Ta3TiC4 [#123] / DFT-r2SCAN / N(E) within ~0.2 eV of E_F 0.315 states/eV per atom
CdZnS2 [#115] / DFT-PBEsol (remark: without LO-TO splitting) / highest phonon wavenumber at q = 0 (without LO–TO splitting) 307 cm^-1
TaNb2CN2 [#187] / DFT-PBEsol / Voigt-Reuss-Hill Poisson ratio ν_VRH 0.238 / speed of sound (longitudinal, polycrystalline) 7.605 km s⁻¹ / transverse sound velocity v_t of the polycrystalline aggregate 4.457 km s⁻¹ / Debye temperature Θ_D from the average sound velocity 664.9 K
MgHgS2 [#115], -3% uniaxial strain along [001], other dimensions held / RPBE+SOC / hole eff. mass (directional harmonic avg.) 0.413 m0
cubic cadmium(II) sulfide [#216] / DFT (LDA) / average electron effective mass 0.12 m0; vs observed: CdS (wurtzite, P63mc): electron mass 0.205 m_e (single crystal, exciton magneto-absorption)
LuAuGe [#186], +3% biaxial strain in the (0001) plane / DFT-r2SCAN / N(E) within ~0.2 eV of E_F 0.119 states/eV per atom / ΔE vs. the undeformed cell 25.50 meV per atom / mean in-plane stress (negative in compression) 6.486 GPa
zinc silicon nitride [#160] / revPBE+D3(BJ) / cell volume per atom 10.4 Å³ per atom
cuprite (dicopper oxide) / DFT (LDA) / cell volume per atom 12.4 Å³ per atom; vs observed: volume 12.96 Å³/atom (diffraction)
3C-carborundum, -1% uniaxial strain along [110] / PBE+D3(BJ) / average electron effective mass 0.28 m0; vs observed: unstrained SiC (zincblende, F-43m): electron mass 0.31 m_e
metallic lithium [#229], started as bcc / WC / N(E) within ~0.4 eV of E_F 0.479 states/eV per atom / Drude plasma energy ħω_p averaged over directions 6.730 eV / directionally averaged resistivity–mean free path product 9.429 10⁻¹⁶ Ω m²; vs observed: plasma energy 6.4 eV (by fitting optical data)
epsilon-titanium dihydride [#139], +3.38% shear strain between [001] and [110] / DFT-PBE / N(E) within ~0.2 eV of E_F 0.357 states/eV per atom / mean carrier speed at the Fermi energy 2.534 10⁵ m/s
KO3Br [#160], +1.2% biaxial strain in the (0001) plane / WC / hole eff. mass (directional harmonic avg.) 2.111 m0